{"formula": "MoW2S6", "case": "sheet", "xc": "PBE+rVV10L", "ionization potential [eV]": 5.83}
{"formula": "Si5GeN8", "sg": "Pm", "case": "C substituting for N (site 1 of 8), 1 in 16", "xc": "DFT-PBEsol", "remark": "doubtful: it includes the strain energy of another functional's geometry", "substitution energy [eV]": 3.48}
{"formula": "FeB-type YPt", "xc": "DFT-PBEsol", "energy of formation [eV per atom]": -1.22, "observed": "formation enthalpy = -208 kJ/mol (powder, direct synthesis calorimetry at 1473 K)"}
{"formula": "Zn3S2Se", "sg": "R3m, rhombohedral", "case": "(11-20) surface plane, 7.7 Å film", "xc": "HSEsol", "theoretical band gap [eV]": 3.54}
{"formula": "GaBP2", "sg": "P3m1", "xc": "DFT-PBE", "mean electron mass [electron masses]": 0.32}
{"formula": "YRu2Si2", "sg": "I4/mmm, tetragonal", "xc": "rev-vdW-DF2", "density of states within about 0.2 eV of the Fermi level [states/eV per atom]": 0.501}
{"formula": "CdHgS2", "sg": "R3m, rhombohedral", "case": "(11-20) surface plane, 8.3 Å film", "xc": "DFT-PBEsol", "electron affinity [eV]": 4.66}
{"formula": "h-BN-type MgO", "case": "(10-10) surface plane, 15.1 Å film", "xc": "PET-OMAD-S (machine-learned potential)", "surface energy [J/m²]": 1.16, "observed": "MgO (Fm-3m): mean surface energy = 1.04 J/m² (powder, heat of solution)"}
{"formula": "MnCo2Pd", "sg": "P4mm, tetragonal", "case": "(110) surface plane, 7.8 Å film", "xc": "DFT-r2SCAN", "remark": "doubtful: it includes the strain energy of another functional's geometry", "surface energy [J/m²]": 1.90}
{"formula": "Sr", "sg": "Fm-3m, cubic", "xc": "BLYP", "theoretical band gap [eV]": 0.00, "observed": "band gap = 0 eV (fcc, a metal, no gap)"}
{"formula": "HfSnO4", "sg": "I41md, tetragonal", "case": "(110) surface plane, 4.8 Å film", "xc": "HSE06@PBE", "electron affinity [eV]": 4.96}
{"formula": "MnFeNi6", "sg": "P4/mmm, tetragonal", "case": "lithium atom occupying a nickel lattice site (next to 4 Mn and 8 Ni), under -2% of biaxial strain in the (001) plane, 16.7% Li", "xc": "DFT-PBEsol", "density of states within about 0.4 eV of the Fermi level [states/eV per atom]": 0.793, "spin polarisation near the Fermi level [%]": -25.09, "net spin moment of the cell [μB]": 9.015, "largest spin moment on one atom [μB]": 3.383}
{"formula": "TiGeSb", "sg": "P4/nmm", "case": "(100) surface, 3.7 Å film", "xc": "DFT-PBEsol", "mean distance to the nearest neighbour [Å]": 2.618, "distance between the film's outermost nuclei [Å]": 2.113, "shortest distance between two atoms [Å]": 2.537}
{"formula": "Al8Se7S", "sg": "Pm, monoclinic", "case": "iodine atom occupying a selenium lattice site (site 5 of 7), 1 in 14", "xc": "DFT-HSE06", "remark": "doubtful: the moment doesn't fit the electron count, so bands are partly filled on this k-mesh", "theoretical widest gap near the Fermi level [eV]": 0.931, "theoretical gap between filled and empty levels [eV]": 0.000, "net spin moment of the cell [μB]": 0.500, "largest spin moment on one atom [μB]": 0.025}
{"formula": "trigonal Se", "sg": "P3121, trigonal", "case": "phosphorus at a substitutional site, 1 in 27", "xc": "DFT-PBE", "remark": "doubtful", "substitution energy [eV]": 0.52}
{"formula": "PdTaNbS6", "sg": "Cm, monoclinic", "xc": "rev-vdW-DF2", "energy of formation [eV per atom]": -0.98}
{"formula": "C54 TiGe2", "case": "(100) surface plane, 6.2 Å film", "xc": "DFT (LDA)", "density of states within about 0.2 eV of the Fermi level [states/eV per atom]": 0.882}
{"formula": "Ga3AlP4", "sg": "P3m1", "case": "neutral P vacancy (site 2 of 4), 32-atom cell", "xc": "MS2", "remark": "doubtful", "net spin moment of the cell [μB]": 0.430, "largest spin moment on one atom [μB]": 0.041}
{"formula": "Au9HgSn2", "sg": "C2, monoclinic", "case": "(100) surface plane, 8.8 Å film", "xc": "DFT-r2SCAN", "remark": "doubtful: it includes the strain energy of another functional's geometry", "surface energy [J/m²]": 0.50}
{"formula": "InAlN2", "sg": "I-42d, tetragonal", "case": "(110) surface plane, 5.0 Å film", "xc": "PBE+rVV10L", "ionization potential [eV]": 5.05}
{"formula": "In2Bi", "sg": "P63/mmc, hexagonal", "xc": "DFT-PBEsol", "lattice constant a [Å]": 5.403, "lattice constant c [Å]": 6.606, "observed": "a = 5.473, c = 6.533 Å (hexagonal, single crystal, 150 K, single-crystal X-ray diffraction)"}
{"formula": "TiO2-B", "case": "(100) surface plane, 5.8 Å film", "xc": "DFT-r2SCAN", "ionization potential [eV]": 8.26, "observed": "TiO2 (anatase, I41/amd): ionisation energy = 7.3 eV (valence band maximum relative to vacuum)"}
{"formula": "AgZn2", "sg": "P63/mmc, hexagonal", "case": "(10-10) surface plane, 8.8 Å film", "xc": "DFT-r2SCAN", "work function [eV]": 4.27}
{"formula": "WMoGe2Si2", "sg": "Amm2, orthorhombic", "case": "(010) surface plane, 7.0 Å film", "xc": "DFT-PBE", "mean distance to the nearest neighbour [Å]": 2.558, "distance between the film's outermost nuclei [Å]": 5.035, "shortest distance between two atoms [Å]": 2.515}